Simulation summary

We ran r2SCAN on Ba₂ZnO₂I₂ (C2/m) and found that its mass density is 5.29 g/cm³ and its cohesive energy of the solid is 4.18 eV per atom.

We ran HSE06 on zinc iron oxide (Zn₃Fe₃O₈) (C2/m) and found that its Heyd–Scuseria–Ernzerhof (HSE06) energy gap Eg is 1.03 eV.

When MgMn₆Sn₆ intermetallic (P6/mmm) is calculated with r2SCAN, the net spin moment is 0.00 μB per atom.

When NH4PCl4 (P21) is calculated with r²SCAN+D4, the mass density is 1.75 g/cm³ and the E_hull (compound itself excluded from the hull) is 31 meV atom⁻¹.

We ran r²SCAN+rVV10 on CuCN2 (Cmcm) and found that its mass density is 4.07 g/cm³ and its cohesive energy of the solid is 5.08 eV per atom.

We ran PBEsol+DMFT at 600 K, paramagnetic on La₂YMn₃P₃O₃ (Cmme) and found that its maximum root-mean-square z component of the instantaneous local moment in DMFT is 4.46 μB, its largest long-time local moment (z component, paramagnetic DMFT) is 4.4 μB and its DMFT band gap in the paramagnetic phase is 0.8 eV.

We ran r²SCAN+U+rVV10 on rubidium manganese oxide (RbMnO₂) (C2/m) and found that its mass density is 5.11 g/cm³.

When orpiment (arsenic trisulfide) is calculated with r²SCAN+D4, the mass density is 3.41 g/cm³ and the E_hull (compound itself excluded from the hull) is -26 meV atom⁻¹. When As2S3 (P21/c) is measured, the density is 3.48 g/cm³ (orpiment, specific gravity).

When rubidium hexafluorotantalate (RbTaF₆) (R3̄) is calculated with HSE06, the net spin moment is 0.00 μB per atom.

We ran HSE06 on cesium iron hafnium telluride (CsFeHfTe₄) (Cm) and found that its computed band gap Eg is 0.92 eV.

We ran r2SCAN on Cu2GeSe3 (Pmm2) and found that its computed band gap Eg is 0.00 eV. In experiments on Cu2GeSe3 (Imm2), the band gap is 0.8 eV (thermal gap).

We ran r²SCAN+rVV10, Reuss's bound at 300 K on orthorhombic CsPbCl3 (Pnma) and found that its Reuss bulk modulus KR at 300 K (r2SCAN) is 22.2 GPa. Experimentally, it has a bulk modulus of 25.4 GPa (3D perovskite, single crystal, equation-of-state fit to published single-crystal X-ray data).

When OsAl₂ intermetallic (I4/mmm) is calculated with PBE, the mass density is 9.60 g/cm³, the E_hull (compound itself excluded from the hull) is -89 meV atom⁻¹ and the cohesive energy of the solid is 5.63 eV per atom.

When strontium manganese silver arsenide (Sr₂Mn₂AgAs₃) (P3m1) is calculated with r2SCAN, the cell volume per atom is 24.2 A^3/atom.

We ran HSE06+D3 on LaZrO₂N (P2₁2₁2₁) and found that its computed band gap Eg is 3.57 eV. In experiments on LaZrO2N (Pnma), the band gap is 2.8 eV.

We ran r²SCAN+D4 on gamma-cadmium hydroxide and found that its mass density is 4.93 g/cm³ and its E_hull (compound itself excluded from the hull) is -28 meV atom⁻¹. As measured, Cd(OH)2 (Cm) has a density of 4814 kg/m³ (γ, 293 K).